Relaxed structures from a DFT study of interstitial Cr in PbZrO3 (Pbam)

They can include metastable forms and reference structures, such as a clean host or a free molecule. Learned potentials proposed many of the starting structures, and made any amorphous part.

A periodic cell (CrO48Pb16Zr16, net moment 4 μB), relaxed in DD-RSH-CAM:
81
Lattice="-5.9157 0 8.2202 5.9157 0 8.2202 0 11.8259 0" pbc="T T T"
O 0.195 2.857 1.785
Zr 1.425 4.494 1.988
O -0.104 8.959 1.99
O -0.014 5.894 2.146
Zr -1.37 7.41 2.068
Zr -1.539 1.514 2.192
O -0.11 11.732 2.313
O -2.262 1.029 4.107
Pb 0.853 1.93 4.108
O 1.575 4.179 4.108
Pb -1.843 4.538 4.103
Pb 1.879 7.354 4.11
O -1.684 7.601 4.108
O 1.722 10.327 4.109
Pb -1.374 10.604 4.108
O 2.95 5.923 5.759
O -2.99 5.951 5.855
O -0.114 11.729 5.914
Zr -1.539 1.519 6.022
O -0.012 5.895 6.072
Zr -1.37 7.407 6.148
O 3.005 11.823 6.108
Zr 4.43 1.529 6.234
Zr 1.428 4.496 6.228
O -0.103 8.956 6.223
Zr 1.506 10.292 6.186
Zr -4.396 10.398 6.23
O -2.775 3.095 6.302
O 0.196 2.858 6.436
O 3.174 3.127 6.406
O 2.799 8.723 6.403
O -3.066 8.785 6.418
O -2.842 11.698 6.382
Pb -1.348 10.597 7.93
Pb -1.784 4.358 8.147
O -1.203 1.217 8.166
Pb -4.759 1.55 8.197
Pb 1.157 1.555 8.233
O -4.119 4.713 8.196
O 1.796 4.713 8.243
O -1.745 7.098 8.215
O 4.171 7.099 8.222
Pb -4.055 7.543 8.158
O 1.204 10.515 8.184
O 4.716 1.212 8.271
Pb 4.133 4.356 8.29
Pb 1.861 7.543 8.279
O -4.717 10.525 8.254
Pb 4.567 10.59 8.497
O 0.148 2.878 10.014
O -2.737 3.133 10.042
O -3.117 8.724 10.034
O 2.849 8.783 10.021
O 3.144 3.096 10.137
O 3.077 11.694 10.054
Zr -1.484 1.527 10.202
Zr -1.401 7.367 10.232
Zr 1.52 10.397 10.206
O -2.911 -0.001 10.328
Zr 1.388 4.472 10.301
Zr -4.411 10.295 10.251
O 0.138 0.126 10.42
O -0.054 5.875 10.399
O -0.079 8.921 10.354
O 2.925 5.952 10.584
O -2.966 5.924 10.68
Cr -2.954 0.084 12.328
Pb 1.21 1.275 12.329
O -1.531 1.532 12.329
O 1.646 4.205 12.329
Pb -1.904 4.448 12.317
Pb 1.903 7.351 12.328
O -1.688 7.689 12.329
Pb -0.923 9.92 12.327
O 1.51 10.353 12.329
O 0.139 0.129 14.237
O -0.049 5.879 14.261
O -0.083 8.925 14.307
Zr 1.389 4.473 14.356
Zr -1.401 7.365 14.424
O 0.145 2.881 14.645

A periodic cell (CrO48Pb16Zr16, charge -1, net moment 3 μB), relaxed in DD-RSH-CAM with forces of up to 0.14 eV/Å left:
81
Lattice="-5.9157 0 8.2202 5.9157 0 8.2202 0 11.8259 0" pbc="T T T"
O 0.198 2.893 1.774
O -0.176 8.995 1.879
Zr 1.418 4.512 1.995
Zr 1.458 10.332 2.028
Zr -1.541 1.451 2.146
O -0.015 5.92 2.145
Zr -1.411 7.392 2.065
O -0.037 0.015 2.234
O -2.272 1.071 4.108
Pb 0.843 1.887 4.109
O 1.579 4.186 4.108
Pb -1.814 4.432 4.099
Pb 1.917 7.406 4.114
O -1.698 7.709 4.109
O 1.645 10.327 4.108
Pb -1.528 10.551 4.11
O 2.948 5.929 5.75
O -2.992 5.954 5.82
O -0.039 0.014 5.989
Zr -1.54 1.455 6.07
O -0.009 5.924 6.074
O 2.98 11.822 6.11
Zr 4.442 1.509 6.218
Zr 1.421 4.51 6.223
Zr -1.408 7.39 6.151
Zr 1.459 10.332 6.188
Zr -4.348 10.419 6.174
O -2.749 3.111 6.302
O -0.175 8.994 6.334
O 0.197 2.893 6.447
O 3.179 3.132 6.379
O -3.131 8.744 6.411
O 2.75 8.724 6.4
O -2.884 11.749 6.403
Pb -1.789 4.272 8.15
O -1.211 1.313 8.201
O 4.707 1.31 8.236
Pb 1.145 1.538 8.169
O -4.129 4.679 8.191
O 1.788 4.678 8.248
O -1.772 7.112 8.208
O 4.143 7.108 8.228
Pb -4.113 7.56 8.166
Pb -1.19 10.363 8.201
Pb 4.723 10.359 8.233
O -4.723 10.546 8.233
O 1.195 10.539 8.204
Pb -4.77 1.536 8.269
Pb 4.128 4.274 8.289
Pb 1.802 7.562 8.268
O -3.165 8.726 10.034
O 2.788 8.746 10.02
O -0.171 8.95 10.036
O 3.032 11.748 10.033
O 0.176 2.855 10.101
O -2.733 3.136 10.062
O 3.172 3.115 10.141
Zr -1.473 1.508 10.219
Zr -1.412 7.357 10.219
Zr 1.403 4.474 10.301
Zr 1.568 10.417 10.264
O -2.937 11.825 10.325
O -0.026 5.899 10.405
O 0.089 0.047 10.457
O 2.924 5.953 10.62
O -2.969 5.931 10.687
Cr -2.955 0.021 12.328
Pb 1.308 1.41 12.329
O -1.582 1.506 12.328
O 1.678 4.125 12.329
Pb -1.935 4.409 12.322
Pb 1.887 7.377 12.336
O -1.655 7.73 12.329
Pb -0.891 9.98 12.325
O 2.07 10.397 12.329
O 0.089 0.049 14.194
O -0.02 5.902 14.252
Zr 1.405 4.472 14.357
Zr -1.409 7.355 14.437
O 0.174 2.856 14.558
O -0.169 8.95 14.624

A periodic cell (CrO48Pb16Zr16, charge -2, net moment 2 μB), relaxed in DD-RSH-CAM with forces of up to 0.10 eV/Å left:
81
Lattice="-5.9157 0 8.2202 5.9157 0 8.2202 0 11.8259 0" pbc="T T T"
Zr -1.413 7.299 2.032
O -0.21 8.99 2.009
O -0.127 11.708 2.01
O 0.029 5.911 2.108
O 0.185 2.783 2.199
O -1.406 1.557 4.098
Pb 1.166 1.783 4.063
O 1.677 4.144 4.073
Pb -1.916 4.428 4.098
Pb 1.886 7.261 4.066
O -1.663 7.718 4.087
O 1.325 10.25 4.137
Pb -1.16 10.089 4.196
O -2.962 5.923 5.725
O 2.902 5.959 5.88
O -0.046 5.866 6.026
Zr -1.554 1.469 6.146
O -0.208 9.001 6.123
Zr 1.53 10.352 6.145
O 0.052 0.07 6.227
O 0.237 2.791 6.154
Zr -4.496 4.488 6.247
Zr 1.436 4.488 6.188
Zr -1.458 7.29 6.155
O -2.974 11.818 6.199
O -2.78 3.141 6.317
O 3.139 3.116 6.294
O -3.116 8.681 6.326
O 2.807 8.786 6.347
O 2.825 0.104 6.364
Pb 1.212 1.321 7.829
Cr -2.963 0.008 8.215
O -1.449 1.395 8.229
O 4.641 1.715 8.184
Pb -4.881 2.098 8.186
Pb 4.195 4.113 8.174
Pb -1.699 4.388 8.221
O 1.578 4.511 8.222
O -3.868 5.119 8.194
O -1.83 6.912 8.192
O 4.243 7.277 8.209
Pb -4.124 7.504 8.216
Pb 1.849 7.683 8.242
O -4.448 10.417 8.213
Pb -1.072 9.786 8.263
O 1.201 10.282 8.254
Pb 4.616 10.38 8.678
O 2.852 8.816 10.011
O -2.781 3.167 10.076
Zr -4.459 4.476 10.141
O 3.032 11.772 10.061
O -2.977 0.021 10.239
O 3.121 3.091 10.202
Zr 1.409 4.466 10.245
O -3.101 8.732 10.152
Zr -1.475 1.446 10.291
Zr 4.38 1.467 10.31
Zr -1.403 7.346 10.257
Zr -4.381 10.356 10.297
O -0.001 5.929 10.358
Zr 1.513 10.447 10.361
O 0.021 0.028 10.509
O 0.12 2.898 10.465
O 2.947 5.943 10.575
O -2.973 5.954 10.647
O -0.087 8.978 10.626
O -1.694 1.703 12.331
Pb 1.219 1.8 12.32
Pb -1.855 4.222 12.305
Pb 1.822 7.525 12.35
O -1.735 7.645 12.336
O 1.727 10.158 12.331
O 1.7 4.168 12.357
Pb -1.225 10.037 12.36
O 0.148 2.793 14.118
O -0.084 11.752 14.104
O -0.121 8.911 14.179
Zr -1.515 1.372 14.309
O -0.008 5.891 14.344
Zr -1.413 7.338 14.398
Zr 1.469 10.37 14.365

A periodic cell (CrO48Pb16Zr16, charge -3, net moment 1 μB), relaxed in DD-RSH-CAM with forces of up to 0.10 eV/Å left:
81
Lattice="-5.9157 0 8.2202 5.9157 0 8.2202 0 11.8259 0" pbc="T T T"
O 0.097 3.006 1.775
O 0.054 0.052 1.935
O -0.325 9.054 1.919
Zr 1.431 4.492 2.037
Zr -1.421 7.329 2.005
O 0.071 6.008 2.13
Zr 1.575 10.354 2.24
Pb -1.32 9.994 4.031
Pb 0.811 1.37 4.052
O -2.3 1.762 4.118
O 1.681 4.293 4.091
Pb -1.898 4.396 4.146
Pb 1.834 7.328 4.116
O -1.614 7.715 4.107
O 0.894 9.711 4.103
O -2.927 5.915 5.76
O 3.018 5.894 5.858
O 0.037 5.946 6.05
Zr 1.556 10.371 5.963
Zr -1.561 1.474 6.056
O 3.04 11.823 6.117
O 0.175 2.852 6.223
Zr -4.473 4.519 6.227
Zr 1.437 4.455 6.157
Zr -1.42 7.327 6.192
O 2.717 8.686 6.184
Zr -4.355 10.428 6.169
O 3.174 3.112 6.287
O -2.747 3.154 6.347
O -3.137 8.749 6.29
O -0.26 9.003 6.33
O -2.858 11.773 6.307
O 0.009 11.811 6.508
Pb -1.093 10.393 8.024
Pb 1.093 1.486 8.081
Pb 1.742 7.816 8.149
O -1.303 1.693 8.16
Pb -1.755 4.115 8.221
Pb 4.178 4.08 8.229
O 1.715 4.588 8.199
O -4.108 4.659 8.225
O -1.744 7.283 8.223
O 4.151 7.348 8.216
Pb -4.134 7.776 8.243
O 1.418 10.157 8.186
Pb -4.826 1.559 8.326
O 4.584 1.608 8.283
O -4.576 10.184 8.276
Pb 4.869 10.397 8.337
O 0.104 0.081 10.032
O -2.75 3.128 10.129
O 3.139 3.146 10.089
Zr -1.452 1.485 10.25
O 0.204 2.905 10.201
Zr 1.435 4.488 10.203
Zr -1.4 7.314 10.234
O -3.187 8.677 10.229
O 2.735 8.706 10.246
O 3.05 11.775 10.19
O -0.174 8.991 10.316
Zr 1.54 10.435 10.262
O -2.868 11.804 10.331
Zr 4.344 1.486 10.389
O 0.078 5.973 10.4
O -2.863 5.895 10.597
O 2.983 5.918 10.681
Pb 1.853 7.448 12.226
Cr -2.794 0.173 12.336
O -1.362 1.607 12.327
Pb 1.303 1.768 12.307
O 1.669 4.096 12.343
Pb -1.914 4.339 12.3
O -1.591 7.655 12.338
Pb -1.121 9.857 12.345
O 1.455 10.32 12.341
O 0.044 5.951 14.312
Zr -1.437 1.478 14.409
Zr -1.413 7.304 14.423
O -0.199 9.005 14.394
O 0.105 0.071 14.62
O 0.223 2.908 14.584

A periodic cell (CrO48Pb16Zr16, charge -3, net moment 3 μB), relaxed in DD-RSH-CAM with forces of up to 0.12 eV/Å left:
81
Lattice="-5.9157 0 8.2202 5.9157 0 8.2202 0 11.8259 0" pbc="T T T"
O 0.079 2.999 1.778
O 0.092 0.07 1.868
O -0.307 9.055 1.895
Zr 1.423 4.492 2.035
Zr -1.418 7.342 2.011
O 0.067 6.004 2.108
Zr -1.579 1.472 2.213
Zr 1.561 10.331 2.276
Pb -1.385 10.062 4.022
Pb 0.823 1.493 4.064
O -2.343 1.826 4.117
Pb -1.907 4.396 4.149
O 1.662 4.406 4.095
Pb 1.839 7.296 4.118
O -1.623 7.706 4.106
O 0.84 9.67 4.095
O -2.927 5.907 5.79
O 3.015 5.892 5.892
Zr 1.537 10.344 5.919
Zr -1.557 1.459 6.013
O 3.047 0.038 6.098
O 0.028 5.939 6.074
O 0.187 2.826 6.202
Zr 1.434 4.465 6.169
Zr -1.425 7.337 6.182
O 2.728 8.697 6.168
Zr -4.35 10.424 6.168
Zr 4.495 1.517 6.252
O 3.173 3.112 6.305
O -2.737 3.157 6.345
O -3.128 8.746 6.291
O -2.831 11.751 6.276
O -0.239 8.998 6.353
O 0.038 11.801 6.538
Pb 1.119 1.424 8.011
Pb -1.079 10.371 8.028
Pb 1.742 7.825 8.149
O -1.301 1.677 8.166
Pb -1.78 4.155 8.187
O -4.122 4.644 8.217
O 1.697 4.572 8.212
O -1.746 7.283 8.219
O 4.145 7.348 8.22
Pb -4.137 7.791 8.236
O 1.456 10.163 8.178
O 4.567 1.601 8.28
Pb 4.161 4.11 8.277
O -4.535 10.191 8.291
Pb 4.893 10.371 8.303
Pb -4.818 1.483 8.425
O 0.104 0.074 10.027
O -2.75 3.125 10.115
O 3.131 3.138 10.085
Zr -1.424 1.518 10.188
Zr 1.43 4.492 10.222
Zr -1.394 7.318 10.226
O -3.179 8.684 10.243
O 2.737 8.698 10.248
O 3.069 11.757 10.221
O 0.182 2.892 10.284
O -0.156 8.977 10.254
Zr 1.538 10.432 10.256
O -2.861 0.026 10.36
O 0.069 5.965 10.4
O -2.865 5.891 10.566
O 2.982 5.91 10.654
Pb 1.86 7.469 12.208
Cr -2.835 0.169 12.341
O -1.38 1.548 12.334
Pb 1.272 1.766 12.334
O 1.664 4.109 12.342
Pb -1.927 4.359 12.301
O -1.584 7.633 12.339
Pb -1.135 9.858 12.339
O 1.537 10.281 12.339
O 0.035 5.94 14.32
Zr 1.439 4.519 14.433
Zr -1.406 7.31 14.43
O 0.208 2.886 14.483
O -0.181 8.993 14.464
O 0.104 0.059 14.627

A periodic cell (CrO48Pb16Zr16, charge -4, net moment 2 μB), relaxed in DD-RSH-CAM with forces of up to 0.14 eV/Å left:
81
Lattice="-5.9157 0 8.2202 5.9157 0 8.2202 0 11.8259 0" pbc="T T T"
O 0.046 0.028 1.841
O 0.144 2.932 1.887
O -0.317 9.042 1.91
Zr 1.435 4.508 2.043
Zr -1.441 7.336 2.009
O 0.046 5.987 2.133
Zr -1.577 1.472 2.209
Zr 1.575 10.363 2.276
Pb -1.364 10.04 4.045
Pb 0.845 1.518 4.091
O -2.372 1.753 4.111
Pb -1.919 4.393 4.134
O 1.666 4.372 4.104
Pb 1.858 7.343 4.112
O -1.632 7.731 4.114
O 0.864 9.682 4.11
O -2.944 5.92 5.745
O 3.03 5.883 5.867
Zr 1.572 10.366 5.938
Zr -1.568 1.462 6.012
O 3.024 0.012 6.124
O 0.023 5.947 6.08
O 0.181 2.866 6.246
Zr 1.435 4.488 6.171
Zr -1.432 7.34 6.202
O 2.734 8.677 6.189
Zr -4.368 10.429 6.165
O 3.179 3.122 6.307
O -2.738 3.167 6.327
O -3.145 8.727 6.288
O -2.837 11.75 6.297
O -0.253 8.99 6.363
O 0.029 11.816 6.448
Pb -1.084 10.409 8.02
Pb 1.085 1.482 8.059
O -1.298 1.668 8.143
Pb -1.748 4.093 8.211
Pb 4.162 4.087 8.229
O -4.147 4.621 8.226
O 1.744 4.598 8.208
O -1.765 7.265 8.218
O 4.166 7.3 8.22
Pb -4.165 7.825 8.242
Pb 1.72 7.84 8.173
O 1.441 10.18 8.168
O 4.606 1.637 8.292
O -4.532 10.175 8.278
Pb -4.832 1.518 8.386
Pb 4.865 10.435 8.399
O 0.102 0.068 10.051
O -2.749 3.125 10.115
O 3.158 3.154 10.102
Zr -1.456 1.491 10.248
O 0.207 2.9 10.172
Zr 1.431 4.49 10.216
Zr -1.394 7.32 10.216
O -3.185 8.675 10.245
O 2.748 8.709 10.197
O -0.142 8.95 10.187
O 3.083 11.743 10.165
Zr 1.534 10.43 10.268
O -2.883 11.817 10.322
O 0.052 5.946 10.386
O -2.876 5.886 10.576
O 2.974 5.92 10.692
Cr -2.814 0.177 12.334
O -1.352 1.578 12.33
Pb 1.243 1.748 12.333
O 1.649 4.087 12.332
Pb -1.92 4.377 12.327
Pb 1.864 7.46 12.285
O -1.599 7.644 12.326
Pb -1.16 9.879 12.334
O 1.654 10.302 12.332
O 0.04 5.944 14.286
Zr -1.444 1.487 14.414
Zr 1.431 4.507 14.441
Zr -1.403 7.323 14.436
O -0.16 8.966 14.436
O 0.217 2.902 14.531
O 0.099 0.058 14.581

A periodic cell (CrO48Pb16Zr16, charge -4), relaxed in DD-RSH-CAM with forces of up to 0.14 eV/Å left:
81
Lattice="-5.9157 0 8.2202 5.9157 0 8.2202 0 11.8259 0" pbc="T T T"
O 0.043 0.014 1.828
O 0.102 2.957 1.919
O -0.321 9.02 1.92
Zr 1.424 4.467 2.043
Zr -1.439 7.321 1.999
O 0.05 5.982 2.131
Zr -1.515 1.477 2.205
Zr 1.605 10.391 2.307
Pb 0.985 1.348 4.098
O -2.273 1.777 4.109
O 1.671 4.335 4.109
Pb -1.896 4.4 4.116
Pb 1.825 7.307 4.111
O -1.632 7.704 4.109
O 0.874 9.656 4.106
Pb -1.33 9.961 4.083
O -2.939 5.907 5.756
O 3.04 5.901 5.841
Zr 1.603 10.397 5.902
Zr -1.512 1.475 6.012
O 0.045 5.975 6.083
Zr 4.398 1.453 6.171
Zr 1.421 4.464 6.176
Zr -1.439 7.324 6.21
O 2.719 8.676 6.185
Zr -4.367 10.433 6.159
O 3.076 11.796 6.236
O 0.11 2.942 6.281
O -2.766 3.136 6.342
O 3.169 3.133 6.308
O -3.162 8.735 6.25
O -0.297 9.004 6.309
O -2.853 11.787 6.285
O 0.036 0.003 6.414
Pb -1.052 10.408 8.012
Pb 1.741 7.852 8.136
Pb -4.839 1.481 8.225
Pb 1.074 1.468 8.214
O -1.304 1.677 8.168
Pb -1.749 4.059 8.2
Pb 4.167 4.058 8.242
O -4.178 4.609 8.223
O 1.732 4.601 8.215
O -1.748 7.314 8.228
O 4.166 7.327 8.208
O 1.387 10.164 8.178
O 4.609 1.672 8.272
Pb -4.159 7.84 8.282
O -4.548 10.164 8.263
Pb 4.872 10.413 8.406
O 0.133 0.115 10.007
O -2.751 3.132 10.122
O 3.144 3.135 10.095
O 0.207 2.891 10.199
Zr 1.427 4.495 10.217
Zr -1.4 7.327 10.237
O -3.195 8.674 10.244
O 2.742 8.722 10.214
O -2.837 11.783 10.196
O 3.063 11.783 10.162
Zr -1.524 1.452 10.273
O -0.188 9.008 10.3
Zr 1.543 10.434 10.277
O 0.06 5.966 10.4
O -2.873 5.901 10.599
O 2.974 5.91 10.685
Cr -2.751 0.151 12.325
O -1.334 1.585 12.333
Pb 1.288 1.768 12.335
O 1.686 4.092 12.33
Pb -1.929 4.375 12.337
Pb 1.849 7.46 12.297
O -1.593 7.687 12.329
Pb -1.252 9.908 12.326
O 1.522 10.317 12.33
O 0.051 5.963 14.267
Zr 1.428 4.506 14.442
Zr -1.4 7.332 14.419
O -0.194 9.017 14.361
O 0.21 2.894 14.472
O 0.134 0.115 14.652

A periodic cell (CrO48Pb16Zr16, charge -4, net moment 2 μB), relaxed in DD-RSH-CAM:
81
Lattice="-5.9157 0 8.2202 5.9157 0 8.2202 0 11.8259 0" pbc="T T T"
O 0.049 0.023 1.814
O 0.109 2.95 1.92
O -0.303 9.034 1.9
Zr 1.43 4.477 2.041
Zr -1.425 7.335 2.01
O 0.058 5.991 2.136
Zr -1.561 1.472 2.207
Zr 1.575 10.357 2.282
Pb 0.858 1.482 4.09
O -2.35 1.806 4.109
Pb -1.911 4.38 4.118
O 1.671 4.397 4.106
Pb 1.84 7.306 4.111
O -1.629 7.714 4.11
O 0.868 9.665 4.107
Pb -1.346 10.032 4.087
O -2.932 5.911 5.761
O 3.036 5.891 5.863
Zr 1.57 10.364 5.932
Zr -1.554 1.464 6.011
O 0.044 5.968 6.076
O 3.041 11.818 6.114
O 0.14 2.901 6.233
Zr -4.481 4.511 6.227
Zr 1.429 4.467 6.172
Zr -1.427 7.333 6.201
O 2.728 8.676 6.194
Zr -4.363 10.42 6.169
O -2.764 3.149 6.343
O 3.175 3.128 6.299
O -3.157 8.722 6.264
O -0.279 9.011 6.334
O -2.856 11.768 6.279
O 0.032 11.82 6.452
Pb -1.064 10.396 8.044
Pb 1.075 1.466 8.13
O -1.302 1.675 8.145
Pb -1.752 4.08 8.193
Pb 4.169 4.074 8.248
O -4.16 4.629 8.23
O 1.736 4.607 8.204
O -1.761 7.285 8.216
O 4.155 7.308 8.222
Pb 1.74 7.822 8.163
O 1.416 10.165 8.168
Pb -4.838 1.486 8.312
O 4.603 1.659 8.29
Pb -4.161 7.81 8.259
O -4.528 10.17 8.277
Pb 4.868 10.404 8.38
O 0.115 0.084 10.007
O -2.748 3.13 10.121
O 3.141 3.146 10.092
O 0.212 2.894 10.16
Zr 1.431 4.498 10.21
Zr -1.402 7.319 10.222
O -3.185 8.674 10.237
O 2.743 8.706 10.205
O -0.159 8.973 10.219
O 3.062 11.765 10.172
Zr -1.47 1.498 10.256
Zr 1.545 10.424 10.267
O -2.872 11.806 10.326
O 0.057 5.958 10.381
O -2.874 5.893 10.579
O 2.982 5.914 10.678
Cr -2.799 0.161 12.33
O -1.336 1.565 12.331
Pb 1.265 1.781 12.335
O 1.648 4.104 12.331
Pb -1.921 4.403 12.335
Pb 1.872 7.476 12.29
O -1.584 7.641 12.33
Pb -1.157 9.868 12.33
O 1.611 10.291 12.331
O 0.046 5.954 14.289
Zr -1.462 1.495 14.406
Zr -1.405 7.323 14.434
O -0.169 8.984 14.439
O 0.217 2.898 14.521
O 0.117 0.083 14.649

A periodic cell (CrO48Pb16Zr16, charge -4, net moment 4 μB), relaxed in DD-RSH-CAM:
81
Lattice="-5.9157 0 8.2202 5.9157 0 8.2202 0 11.8259 0" pbc="T T T"
O 0.032 3.078 1.507
O -0.132 8.898 1.754
Zr 1.408 4.474 2.037
Zr -1.39 7.367 2.044
O 0.004 11.74 2.013
O 0.031 5.944 2.117
Zr 1.592 10.308 2.24
Pb 0.685 1.412 4.016
Pb -1.366 10.525 3.972
O -2.355 1.92 4.129
O 1.671 4.297 4.082
Pb -1.9 4.406 4.148
Pb 1.841 7.358 4.145
O -1.632 7.599 4.105
O 0.863 9.721 4.089
O 2.997 5.87 5.839
O -2.925 5.885 5.865
O 0.021 5.919 6.032
Zr 1.526 10.337 5.966
O 3.021 0.033 6.105
Zr -1.573 1.456 6.06
Zr -4.375 10.405 6.148
O 0.163 2.801 6.164
Zr 1.416 4.446 6.153
Zr -1.414 7.362 6.155
O 2.722 8.674 6.16
Zr 4.462 1.514 6.256
O -3.101 8.744 6.329
O -2.853 11.765 6.289
O -2.783 3.123 6.403
O 3.164 3.093 6.352
O -0.178 8.973 6.43
O 0.025 11.762 6.692
Pb 1.121 1.41 8.032
Pb -1.143 10.325 8.054
O -1.288 1.679 8.189
Pb -1.799 4.208 8.18
O 1.629 4.574 8.201
O -4.1 4.682 8.224
O -1.726 7.223 8.213
O 4.115 7.271 8.221
Pb -4.167 7.769 8.216
Pb 1.727 7.812 8.21
O 1.561 10.165 8.2
O 4.588 1.421 8.267
Pb -4.808 1.577 8.258
Pb 4.16 4.239 8.274
O -4.497 10.255 8.281
Pb 4.922 10.391 8.359
O 3.135 3.165 10.044
O 0.1 0.052 10.057
O -2.767 3.113 10.101
Zr -1.431 1.539 10.203
Zr 1.422 4.514 10.217
Zr -1.404 7.325 10.207
O -3.143 8.664 10.199
O 2.747 8.659 10.217
O -0.123 8.945 10.176
O 0.199 2.869 10.316
Zr 1.555 10.445 10.257
O 3.071 11.794 10.294
O -2.874 0.049 10.363
Zr 4.355 1.557 10.383
O 0.028 5.936 10.412
O -2.875 5.873 10.591
O 2.962 5.881 10.607
Pb 1.919 7.582 12.19
Cr -2.869 0.168 12.345
O -1.423 1.565 12.345
Pb 1.298 1.781 12.323
Pb -1.924 4.44 12.285
O -1.603 7.657 12.339
Pb -1.144 9.891 12.321
O 1.782 10.246 12.339
O 1.647 4.115 12.363
O -0.019 5.904 14.345
Zr 1.441 4.556 14.433
Zr -1.422 7.329 14.447
O 0.094 0.039 14.543
O 0.216 2.865 14.589
O -0.137 8.934 14.56

A periodic cell (CrO48Pb16Zr16, charge -3, net moment 3 μB), relaxed in DD-RSH-CAM with forces of up to 0.12 eV/Å left:
81
Lattice="-5.9157 0 8.2202 5.9157 0 8.2202 0 11.8259 0" pbc="T T T"
O 0.011 0.038 1.775
O 0.18 2.888 1.956
Zr 1.422 4.526 2.024
Zr -1.419 7.36 2.019
O -0.23 9.027 1.984
O 0.01 5.954 2.168
Cr 2.946 0.021 4.11
O -2.404 1.675 4.11
Pb 0.876 1.831 4.105
O 1.571 4.183 4.11
Pb -1.911 4.419 4.104
Pb 1.932 7.408 4.113
O -1.658 7.789 4.112
Pb -1.292 10.133 4.1
O 1.454 10.434 4.105
O -2.954 5.922 5.738
O 2.959 5.919 5.733
Zr -1.6 1.449 6.019
O 0.012 5.951 6.056
O 2.934 0.034 6.187
Zr 4.418 1.475 6.194
Zr 1.419 4.516 6.197
Zr -1.42 7.355 6.195
O -0.221 9.015 6.248
Zr 1.539 10.337 6.176
O 0.179 2.887 6.265
O 3.175 3.147 6.295
O -2.754 3.155 6.33
O -3.161 8.683 6.334
O 2.737 8.686 6.289
O -2.924 11.797 6.298
O 0.002 0.025 6.452
Pb 1.067 1.463 8.061
O -1.32 1.685 8.17
Pb -1.753 4.084 8.185
O -4.187 4.596 8.217
O 1.743 4.604 8.222
O -1.751 7.232 8.212
O 4.187 7.253 8.223
Pb -4.167 7.748 8.163
O -4.602 10.157 8.171
Pb -1.063 10.375 8.202
Pb 4.859 10.375 8.212
O 4.602 1.683 8.269
Pb 4.16 4.085 8.253
Pb 1.729 7.758 8.279
O 1.33 10.155 8.263
Pb -4.847 1.494 8.4
O 0.011 0.003 10.039
O -2.75 3.14 10.138
O 3.159 3.152 10.106
O -3.18 8.69 10.14
O 2.745 8.672 10.116
O 2.996 11.788 10.144
Zr -1.499 1.479 10.241
O 0.185 2.865 10.243
Zr 1.409 4.475 10.238
Zr -1.408 7.337 10.237
O -0.15 8.917 10.157
O -2.964 0.021 10.254
Zr -4.382 10.342 10.258
Zr 4.309 1.443 10.42
O 0.005 5.907 10.369
Zr 1.547 10.393 10.41
O -2.959 5.918 10.7
O 2.964 5.924 10.702
O -1.486 1.429 12.328
Pb 1.237 1.733 12.335
O 1.665 4.076 12.326
Pb -1.926 4.367 12.333
Pb 1.892 7.456 12.318
O -1.584 7.661 12.325
Pb -0.902 10.015 12.347
O 2.357 10.157 12.33
O -0.002 5.899 14.281
Zr 1.562 10.396 14.255
O 0.195 2.855 14.413
Zr 1.412 4.476 14.417
Zr -1.412 7.331 14.42
O -0.159 8.927 14.469
O -0.009 11.806 14.593

A periodic cell (CrO48Pb16Zr16, charge -4), relaxed in DD-RSH-CAM with forces of up to 0.13 eV/Å left:
81
Lattice="-5.9157 0 8.2202 5.9157 0 8.2202 0 11.8259 0" pbc="T T T"
O -0.037 5.838 1.969
Zr 1.46 10.389 2.029
Zr -1.326 1.615 2.113
Zr 1.305 4.337 2.107
Zr -1.416 7.456 2.094
O 0.042 8.817 2.187
O -0.059 11.714 2.334
O -0.116 3.031 2.938
Pb 1.808 7.593 3.795
O -1.716 1.224 4.092
O -1.701 7.363 4.132
O 1.784 10.168 4.086
Pb -1.408 10.73 4.111
O 1.773 4.266 4.194
Pb -1.808 4.637 4.348
Pb 1.374 1.772 4.356
O 0.03 11.818 5.829
O -3.121 5.93 5.934
O 0.145 2.809 6.014
O -0.052 8.944 5.987
O -2.743 3.145 6.097
O -0.123 5.818 6.143
Zr 1.497 10.383 6.073
Zr -1.509 1.497 6.175
Zr 1.419 4.545 6.188
O -2.908 11.776 6.212
O 2.981 5.828 6.252
Zr -1.402 7.442 6.257
O -3.073 8.689 6.251
O 2.97 2.823 6.388
O 2.894 8.758 6.38
O 3.024 11.707 6.415
Cr -2.962 0.09 8.22
O 4.61 1.194 8.219
O -1.449 1.523 8.219
Pb 1.77 1.84 8.206
Pb -4.939 2.126 8.23
O 1.455 4.216 8.217
Pb -1.783 4.431 8.223
O -4.055 4.686 8.223
Pb 4.257 4.816 8.208
O -1.92 6.732 8.214
Pb -4.21 7.088 8.203
O 4.37 7.231 8.219
Pb 1.837 7.751 8.213
Pb -1.098 9.812 8.212
O 1.249 10.141 8.218
O -4.439 10.436 8.216
Pb 4.263 10.772 8.209
O 3.042 11.696 10.037
O 2.964 2.818 10.054
O 2.879 8.752 10.059
Zr 1.424 4.548 10.247
O 2.986 5.825 10.182
Zr -1.409 7.438 10.174
O -3.087 8.675 10.179
O -2.871 11.741 10.226
Zr -1.513 1.517 10.263
O -2.759 3.138 10.344
O -0.107 5.836 10.293
O 0.137 2.819 10.429
Zr 1.497 10.385 10.357
O -3.098 5.921 10.506
O -0.079 8.973 10.454
O 0.038 0.007 10.611
Pb 1.383 1.766 12.073
Pb -1.818 4.656 12.101
O 1.77 4.265 12.246
O -1.731 1.225 12.344
O -1.695 7.367 12.305
O 1.778 10.175 12.346
Pb -1.403 10.704 12.267
Pb 1.816 7.585 12.645
O -0.108 3.011 13.508
O -0.074 11.705 14.112
Zr -1.329 1.598 14.319
Zr 1.308 4.327 14.337
Zr -1.413 7.455 14.344
O 0.061 8.794 14.261
Zr 1.456 10.389 14.398
O -0.051 5.816 14.474
